crystal & symmetry & observed & theory & result \\
\hline
arsenic monosulfide (AsS) & P2$_{1}$2$_{1}$2$_{1}$, orthorhombic & - & r2SCAN+rVV10 & elastic constant C$_{44}$ 6.1 GPa; elastic constant C$_{55}$ 5.0 GPa; elastic constant C$_{66}$ 3.9 GPa \\
GaVCo$_{2}$ & P4/mmm, tetragonal & GaVCo2 (Fm-3m): formation enthalpy -113.6 kJ/mol (powder, 298 K, high-temperature direct synthesis calorimetry) & r²SCAN & formation energy per atom -0.23 eV atom⁻¹ \\